Simulation summary

Compound & Space group & Case & Method & Atomic volume [A^3/atom] & lab value \\
\hline
As$_4$Be$_3$Mn$_2$N$_4$Ni$_8$Si$_3$Th$_4$ & I4/mmm & - & r²SCAN & 14.7 & - \\
Br$_6$CCs$_7$N & R3 & - & r2SCANh & 37.5 & - \\
I$_2$Sr & P4$_2$/nmc & - & r²SCAN & 43.5 & I2Sr (Pbca): volume = 41.45 Å³/atom (diffraction) \\
Si3As2S3 & P-3m1 & - & r2SCAN+rVV10 & 20.8 & - \\
B$_3$Ru & P$\bar{6}$m2 & - & r²SCAN & 8.3 & - \\
B1 Mo1 O3 & R-3c & - & HSE06 & 10.0 & - \\
Sc2SbAs & R-3m & - & r²SCAN & 22.9 & - \\
Ga$_3$NbV$_4$ & P4/mmm & - & r²SCAN & 14.9 & - \\
CuTi2SbO6 & P1 & - & r2SCAN+rVV10 & 11.3 & - \\
Al$_6$O$_{18}$Sr$_7$Zr & R$\bar{3}$ & - & r²SCAN & 12.3 & - \\
S & R$\bar{3}$ & - & r2SCAN+D4 & 23.6 & volume = 23.56 Å³/atom (183 K, diffraction) \\
PRu$_2$ & Fm$\bar{3}$m & - & r²SCAN & 13.9 & PRu2 (Pnma): volume = 13.09 Å³/atom (diffraction) \\
Bi$_2$OTa$_2$ & P$\bar{1}$ & - & r2SCAN+rVV10 & 22.9 & - \\
TaIr & Pmma & - & r2SCAN+rVV10 & 15.8 & - \\
HfNScSe$_2$ & R$\bar{3}$m & spin polarization neglected & r2SCAN+rVV10 & 19.0 & - \\
Ba$_3$Cu$_2$Ga & C2/m & - & r²SCAN & 36.0 & - \\
AlB2-type B$_2$Ta & P6/mmm & - & r²SCAN & 9.1 & volume = 8.93 Å³/atom (diffraction) \\
BRu$_2$V & P2$_1$/c & - & r²SCAN & 11.6 & - \\
Ac$_2$CoN$_2$ & I4/mmm & - & PBEsol & 18.4 & - \\
Mg$_2$P$_2$O$_6$·10H$_2$O & P$\bar{1}$ & - & r2SCAN+rVV10 & 8.8 & - \\
GeO$_6$W$_2$ & Cmcm & - & r²SCAN & 14.3 & - \\
MnO$_5$RhSe & P2$_1$2$_1$2$_1$ & - & r2SCAN+U+rVV10 & 11.2 & - \\
Ag$_3$As$_2$ & C2/m & - & r2SCAN+rVV10 & 20.0 & - \\
AsInSe$_3$ & C2/m & - & r2SCAN+rVV10 & 24.9 & - \\